Calculated properties

r2SCAN+D3(BJ) run on C6H12Se2 [P-1], at 0.5 GPa finished: theoretical direct gap E_g,dir = 2.064 eV
DFT-PBEsol run on Pb2SeS [P-4m2] finished: V/N = 36.8 Å^3/atom
HLE16 run on CsSrBi [P4/nmm], at 1 GPa finished: onset of the high-absorption region (α ≥ 10/μm) = 2.431 eV, reflectance (589 nm) = 25.89 %, refractive index at 589 nm = 3.071, extinction coefficient κ (λ = 589 nm) = 0.054, refractive index at 193 nm = 0.870, extinction coefficient κ (λ = 193 nm) = 1.101
DFT-HSE06 run on Re [P63/mmc] finished: electronic density of states near the Fermi level (within about 0.2 eV) = 0.525 states/eV per atom, Fermi velocity averaged over the Fermi surface = 7.023 10⁵ m/s
MS2 run on TaZnAl2 [P4/mmm] finished: V/N = 15.1 Å^3/atom
MACE-MPA-0 (machine-learned potential) run on TaCo4 [I4/m] (remark: doubtful: it relaxed to a cell whose proportions differ from the given one's by over 8%) finished: V/N = 12.0 Å^3/atom
DFT-HSE06 run on BaAg2AlSe4 [I222] finished: theoretical energy band gap = 0.00 eV
DFT-r2SCAN run on Hf2O3 [C2/m] finished: V/N = 12.9 Å^3/atom
DFT-r2SCAN run on ZrIrAs [P4/nmm] finished: electronic density of states near the Fermi level (within about 0.4 eV) = 0.560 states/eV per atom, energy relative to the ordered F-43m structure = 473.6 meV/atom
DFT-r2SCAN run on Mg2CdZn4O7 [R3m], -4.5% uniaxial strain along [0001], other dimensions held finished: harmonic mean of the directional hole effective masses = 0.764 m₀, energy relative to the unstrained structure = 19.40 meV/atom, stress along the uniaxial loading direction (positive for tension) = -10.97 GPa
MACE-MPA-0 (machine-learned potential) run on ScRhPb [Pnma] finished: lowest ω_opt(Γ) (< 0 if imaginary) = 55.60 cm⁻¹
PET-OMat-S (machine-learned potential) run on Hf6Sb2As [P-62m] finished: elastic stiffness constant C44 = 68.15 GPa, Poisson's ratio (Hill) = 0.331, aggregate compressional wave velocity V_P = 3.907 km/s, transverse wave speed c_T in a polycrystalline solid = 1.964 km/s, Debye temperature from elastic constants = 237.2 K
DFT-r2SCAN run on HfTiSi [P4/nmm] finished: V/N = 17.1 Å^3/atom
PET-OMat-S (machine-learned potential) run on Cs2CrBr6 [Fm-3m], +1% strain applied along the [110] axis finished: energy relative to the unstrained structure = 0.079 meV/atom, stress along the uniaxial loading direction (positive for tension) = 0.074 GPa
rVV10 run on COTe [R3m], at 2 GPa finished: CBM effective mass = 0.78 m₀
DFT-r2SCAN run on CrRh2Te4 [C2/m] (remark: doubtful: it includes the strain energy of another functional's geometry) finished: formation energy per atom = -0.41 eV/atom
DFT-PBEsol run on PbSi3C2Ge2 [P-4m2] finished: formation energy per atom = 0.09 eV/atom
MGGAC run on α-UO3 [P-3m1] finished: theoretical direct gap E_g,dir = 2.343 eV [experimental value: UO3 (P21): band gap 2.17 eV (experimental value quoted from Idriss)]
DFT-r2SCAN run on C6HI2N3O6 [C2], at 1.5 GPa (remark: doubtful) finished: harmonic mean of the directional hole effective masses = 2.529 m₀
DFT-r2SCAN run on Cu2ZnCdGa2S6 [P1], +1.2% biaxial strain in the (001) plane finished: V/N = 20.1 Å^3/atom
DFT (LDA) run on Hf2TiV2Se10 [P-3m1] finished: V/N = 20.3 Å^3/atom
GLLB-SC run on H4Hg2As2BrCl [Pmm2] finished: theoretical direct gap E_g,dir = 3.446 eV
DFT-r2SCAN run on Lu2AlNbO7 [Cm], +1.6% biaxial (001) strain at constant perpendicular cell length finished: theoretical energy band gap = 4.42 eV
r2SCAN+rVV10 run on Sn2GeCdSe4 [Pm] finished: formation energy per atom = -0.43 eV/atom
MACE-MPA-0 (machine-learned potential) run on Fe2Ir5Si [Pbam] (remark: not the ground state) finished: G_Hill = 125.0 GPa, VRH Young's modulus = 326.9 GPa, Poisson's ratio (Hill) = 0.307, aggregate compressional wave velocity V_P = 5.186 km/s, transverse wave speed c_T in a polycrystalline solid = 2.736 km/s, Debye temperature from elastic constants = 380.8 K
DFT-HSE06 run on Pb3S2Te [C2/m], C2/m order finished: theoretical energy band gap = 0.93 eV
MACE-MPA-0+D3(BJ) (machine-learned potential) run on InGa3Tl4Se8 [P3m1], -0.5% isotropic strain within the (0001) plane finished: energy relative to the unstrained structure = 0.327 meV/atom, average in-plane stress (σ_xx + σ_yy)/2 (tensile > 0) = -0.375 GPa
DFT-HSE06 run on Sc2Ru3Co [R-3m], +2% strain applied along the [0001] axis finished: theoretical energy band gap = 0.00 eV
PBEsol+DMFT run on HfWMn4 [F-43m] finished: largest long-lived d-shell local moment in the paramagnetic state = 0.674 Bohr magnetons, highest instantaneous on-site magnetic moment of the d electrons = 2.114 Bohr magnetons, mass enhancement factor = 1.618
mBEEF run on Ba6SiGeO2 [I-42m], -3% uniaxial strain along [110] finished: V/N = 30.6 Å^3/atom
DFT-HSE06 run on Ga3B3As4Sb2 [P3m1], -3.6% biaxial (0001) strain at constant perpendicular cell length finished: theoretical energy band gap = 0.00 eV
DFT-HSE06 run on NaInHfF6 [P312] (remark: doubtful: it includes the strain energy of another functional's geometry) finished: formation energy per atom = -3.27 eV/atom